Task: estimate the DFT (r2SCAN) result for tetragonal Sc4Ni4Si7 (space group I4/mmm, tetragonal).
Answer: formation energy from the elements -0.75 eV atom⁻¹

Task: estimate the r²SCANh result for alpha-Cs2MoO4 (space group Pnma, orthorhombic).
Answer: computed electronic band gap 6.03 eV

Q: What does DFT (r2SCAN) give for ε-NiIn?
A: The modulus of rigidity is 58.5 GPa and the Young modulus is 150 GPa.

Task: estimate the DFT (PBE) result for hexagonal Rb2SrSn4 (space group P6_3mc, hexagonal) (spin polarization neglected).
Answer: volume per atom 39.1 Å^3/atom

Task: estimate the the RPA on the volume (on PBEsol's orbitals) result for Li8SiO6 (space group P63cm).
Answer: V_RPA 8.97 Å^3/atom
In the lab, it shows a volume of 9.03 Å³/atom (diffraction).

Task: estimate the DFT (r2SCAN) result for hexagonal BaAgPb (space group P-6m2, hexagonal).
Answer: density ρ 7.84 g/cm3, E_compound − E_competing phases 22 meV atom⁻¹, cohesion energy 3.08 eV atom⁻¹ and electronic density of states at the Fermi level N(EF) 0.20 per eV per atom

Q: What does DFT (PBE) give for EuGa4 (space group I4/mmm)?
A: The magnetic moment is 1.38 Bohr magnetons per atom.
Experiment gives it a saturation moment per atom of 1.38 μB (single crystal, in a saturating field, saturation magnetization).

Task: estimate the hybrid DFT (HSE06) result for orthorhombic K2Zn2Te3 (space group Amm2, orthorhombic).
Answer: computed minimum direct band gap 2.56 eV

Task: estimate the r²SCAN+rVV10 result for monoclinic TiVBr2Cl2 (space group P2/c, monoclinic).
Answer: volume per atom 23.4 Å^3/atom

Task: estimate the DFT (r2SCAN) result for orthorhombic Cs2NiO3 (space group Cmcm, orthorhombic).
Answer: largest atomic magnetic moment 1.79 μ_B, magnetisation μ0M 0.00 T and energy of the lowest non-ferromagnetic order relative to the ferromagnetic state -274 meV per magnetic atom

Q: What does DFT (r2SCAN) give for cubic ZnMoO4 (space group Fd-3m, cubic)?
A: The volume per atom is 13.1 Å^3/atom.
When ZnMoO4 (P-1) is measured, the volume is 14.27 Å³/atom (diffraction).

Task: estimate the r²SCAN+U result for monoclinic LiCrMo2O8 (space group P2, monoclinic).
Answer: formation energy from the elements -2.11 eV atom⁻¹

Task: estimate the hybrid DFT (HSE06) result for trigonal LiLaCdAs2 (space group P3m1, trigonal).
Answer: computed electronic band gap 1.28 eV

Q: What does DFT (r2SCAN) give for tetragonal Mg4Pd5 (space group I4/mmm, tetragonal)?
A: The magnetic moment is 0.00 Bohr magnetons per atom.

Task: estimate the DFT (r2SCAN) result for cubic FeCo2Ni (space group Pm-3m, cubic).
Answer: magnetic moment 1.82 Bohr magnetons per atom

Q: What does DFT (r2SCAN) give for rhombohedral Hf12Ta2Sn (space group R-3, rhombohedral)?
A: The density ρ is 13.40 g/cm3, the cohesion energy is 6.32 eV atom⁻¹ and the electronic density of states at the Fermi level N(EF) is 1.049 per eV per atom.

Task: estimate the DFT (r2SCAN) result for SrZn2 (space group I41/amd).
Answer: volume per atom 25.3 Å^3/atom
In experiments on SrZn2 (Imma), the volume is 24.28 Å³/atom (diffraction).

Q: What does r²SCAN+rVV10 give for monoclinic RuPSe (space group P2_1/c, monoclinic)?
A: The density ρ is 7.10 g/cm3 and the cohesion energy is 5.02 eV atom⁻¹.
As measured, it has a density of 7.14 g/cm³ (arsenopyrite type, 298 K, X-ray density).

Task: estimate the r²SCAN+U result for tetragonal K2MgFeF6 (space group P4/mmm, tetragonal).
Answer: density ρ 3.40 g/cm3 and E_compound − E_competing phases 4 meV atom⁻¹

Q: What does DFT (r2SCAN) give for tetragonal AgAlSiTe4 (space group I-4, tetragonal)?
A: The density ρ is 5.11 g/cm3, the E_compound − E_competing phases is 42 meV atom⁻¹ and the cohesion energy is 3.14 eV atom⁻¹.

Q: What does r²SCAN+rVV10 give for hexagonal HgTiI3 (space group P-6c2, hexagonal)?
A: The computed minimum direct band gap is 0.29 eV.

Q: What does DFT (r2SCAN) give for orthorhombic CaPt2In (space group Pmma, orthorhombic)?
A: The magnetic moment is 0.00 Bohr magnetons per atom.

Q: What does hybrid DFT (HSE06) give for Ni(CN)2 (space group Fmm2)?
A: The computed minimum direct band gap is 4.46 eV.
Measurements on Ni(CN)2 (I41/amd) find a band gap of 2.0 eV (powder, diffuse reflectance edge).

Q: What does r²SCAN+rVV10 give for cubic RhO2H (space group P2_13, cubic)?
A: The computed minimum direct band gap is 1.44 eV.

Task: estimate the r²SCAN+rVV10 result for NiFeOF3 (space group P21).
Answer: volume per atom 10.9 Å^3/atom

Q: What does DFT (r2SCAN) give for Cu9O8 (space group P-1)?
A: The volume per atom is 12.0 Å^3/atom.

Q: What does DFT (r2SCAN) give for cubic RbBaHgBi (space group F-43m, cubic)?
A: The magnetic moment is 0.00 Bohr magnetons per atom.

Q: What does r²SCANh give for olivine-type LiCoPO4?
A: The magnetic moment is 0.00 Bohr magnetons per atom.
In the lab, LiCoPO4 (Pnma) shows a saturation moment per atom of 0.5143 μB (olivine, orthorhombic, along b, pulsed-field magnetization).

Q: What does hybrid DFT (HSE06) give for CsBi(SO4)2 (space group P321)?
A: The computed minimum direct band gap is 5.93 eV.

Task: estimate the hybrid DFT (HSE06) result for orthorhombic KLi2P (space group Pmmn, orthorhombic).
Answer: computed minimum direct band gap 1.69 eV

Q: What does DFT (r2SCAN) give for tetragonal NaGdPd2F8 (space group I422, tetragonal)?
A: The density ρ is 5.60 g/cm3, the E_compound − E_competing phases is 26 meV atom⁻¹ and the cohesion energy is 4.35 eV atom⁻¹.

Q: What does DFT (r2SCAN) give for orthorhombic CsTaS3 (space group Pna2_1, orthorhombic)?
A: The volume per atom is 30.5 Å^3/atom.